DFT results

In experiments on Ga2SnGeS6 (Fdd2), the volume is 23.79 Å³/atom (298 K, diffraction).
Q: What does r2SCAN0 give for orthorhombic Ga2SnGeS6 (Fdd2)?
A: The volume is 24.2 Å³/atom.

Experimentally, CaO (Fm-3m) has a zone-centre TO phonon of 300 cm⁻¹ (infrared).
Task: estimate the SCAN result for rock-salt CaO (Fm-3m).
Answer: TO phonon at Γ 287 cm⁻¹

Task: estimate the hybrid DFT (HSE06) result for orthorhombic VOCl (Pmmn) (remark: in its own antiferromagnetic order).
Answer: net magnetic moment 0.00 μB/atom

Experiment gives NdVO4 (I41/amd) an optical gap of 3.72 eV (at room temperature, by reflectance and optical absorption, on a single crystal).
Q: What does HSEsol give for zircon-type NdVO4 (remark: 4f levels left out)?
A: The computed least direct gap is 4.60 eV.

In experiments on PbWO4 (I41/a), the bulk modulus is 66 GPa (powder, equation of state fitted to measured pressure-volume data).
Task: estimate the r2SCAN+rVV10 result for scheelite-type PbWO4 (I4_1/a).
Answer: bulk modulus 81 GPa

Q: What does r2SCAN+rVV10 give for beta-Ti3Au (Pm-3n) (remark: in its own antiferromagnetic order)?
A: The net magnetic moment is 0.00 μB/atom.

As measured, Pb7Bi4Se13 (C2/m) has a volume of 28.80 Å³/atom (300 K, diffraction).
Task: estimate the hybrid DFT (HSE06) result for monoclinic Pb7Bi4Se13 (C2/m).
Answer: volume 29.6 Å³/atom

In the lab, Ni3TeO6 (R3) shows a = 5.103, c = 13.755 Å (diffraction).
Q: What does vdW-DF2 give for rhombohedral Ni3TeO6 (R3)?
A: The lattice constant a is 5.264 Å and the lattice constant c is 14.215 Å.

In experiments on SrGeO3 (Pm-3m), the bulk modulus is 194 GPa (powder X-ray diffraction in a diamond anvil cell).
Q: What does MS2 give for cubic SrGeO3 (Pm-3m)?
A: The bulk modulus is 182 GPa.

Q: What does r2SCAN+D4 give for Nb2AlC MAX phase (remark: without LO-TO splitting)?
A: The highest zone-center phonon frequency is 638 cm-1.

As measured, ScB2 (P6/mmm) has a = 3.146, c = 3.518 Å (hexagonal).
Task: estimate the BLYP result for AlB2-type ScB2.
Answer: lattice constant a 3.155 Å and lattice constant c 3.577 Å

As measured, BiOBr (P4/nmm) has a formation enthalpy of -297 kJ/mol.
Task: estimate the RPBE result for tetragonal BiOBr (P4/nmm) (remark: it relaxed far from the starting structure).
Answer: formation energy -1.02 eV/atom